Calculated properties

- LiCo2Zr2 (space group Immm, #71): PET-OMat-S (machine-learned potential) volume 15.7 Å3/atom
- CrMgRbBr6 (space group P312, #149): r2SCAN total magnetic moment per atom 0.33 μ_B/atom
- PbGe2SSe2 (space group Imm2, #44): HSE06 (remark: doubtful: it includes the strain energy of another functional's geometry) formation energy per atom -0.26 eV per atom
- ZnAg2Br2I2 (space group P1, #1): GFN1-xTB (tight binding) hole effective mass m_h* harmonically averaged over directions 0.905 mₑ, isotropic shear modulus μ (Hill approximation) 6.23 GPa, Hill-averaged Young's modulus 16.20 GPa, Poisson's ratio (Voigt–Reuss–Hill average) 0.301, polycrystalline P-wave velocity 2.116 km s⁻¹
- L10 CuAu: WC volume 14.5 Å3/atom [expt.: volume = 14.39 Å³/atom (diffraction)]
- Mg2Zr2PdAuIn2 (space group P-4m2): SevenNet-l3i5 (machine-learned potential) (remark: without LO-TO splitting) ω_max(Γ) 216 cm^-1
- ordered YP0.8Sb0.2 (space group R-3m, #166), (10-10) in-plane biaxial strain of -4.5%: v2-sregTM computed energy band gap 0.00 eV
- ZnPbMg2S4 (space group Pm, #6): r2SCAN strong-absorption onset (α = 10 μm⁻¹) 2.700 eV, reflectivity at 589 nm 20.93 %, real refractive index (589 nm) 2.687, extinction coefficient κ (λ = 589 nm) 0.000, real refractive index (193 nm) 2.103, extinction coefficient κ (λ = 193 nm) 1.546
- Pt6CoCr (space group P4mm, #99): PBEsol+DMFT largest screened d-shell local moment in the paramagnetic phase 3.359 μ_B, largest unscreened (instantaneous) d-shell local moment 3.646 μ_B
- ordered Mg0.25Hg0.75S0.25Te0.75 (space group Pmm2, #25): PBEsol volume 31.4 Å3/atom
- AlGa2B2N5 (space group R3m, #160), under 3 GPa pressure: sX-LDA computed energy band gap 3.67 eV
- CrCu5 (space group C2/m): optB88-vdW N(E) within ~0.4 eV of E_F 0.457 states/eV per atom, maximum local spin moment 3.199 μ_B
- Ga3Pd2RhSc3 (space group P-62m, #189): LDA N(E) within ~0.2 eV of E_F 0.689 states/eV per atom
- C5FeO5 (space group C2/c, #15): HSE06+D3 computed minimum direct band gap 4.941 eV
- CO2 (space group P42/mnm), at 0.5 GPa: rVV10 conduction-band effective mass 0.72 mₑ
- BaSrNb4O12 (space group P2/m), -2.4% biaxial strain in the (100) plane: HSE06 computed energy band gap 4.40 eV [expt.: unstrained Sr0.5Ba0.5Nb2O6 (tetragonal tungsten bronze, P4bm): band gap = 3.26 eV (ceramic, spectroscopic ellipsometry)]
- TiSrO3 (space group Amm2, #38): PBEsol (remark: doubtful) hole effective mass m_h* harmonically averaged over directions 1.134 mₑ
- Zn2PbSe2Te (space group Immm, #71): PET-OMAD-S (machine-learned potential) volume 23.6 Å3/atom
- Al9CoRuW (space group R3, #146): LDA total magnetic moment per atom 0.09 μ_B/atom
- In4N2PAs (space group Pmm2, #25), under 3 GPa pressure: r2SCAN volume 20.1 Å3/atom
- CaZrO3 (space group I4/mcm): rigid-ion Morse (force field) (remark: without LO-TO splitting) ω_max(Γ) 974 cm^-1
- MoReVNbB4 (space group Amm2, #38), (100) in-plane biaxial strain of +0.5%: PBEsol N(E) within ~0.4 eV of E_F 0.439 states/eV per atom, E_strain 0.954 meV atom⁻¹, ⟨σ_∥⟩ (tension positive) 3.036 GPa
- Cd5MgSe2Te4 (space group P3m1, #156): r2SCAN volume 32.8 Å3/atom
- Ga4Ti2Er (space group I4/mmm, #139): OFR2 maximum local spin moment 2.676 μ_B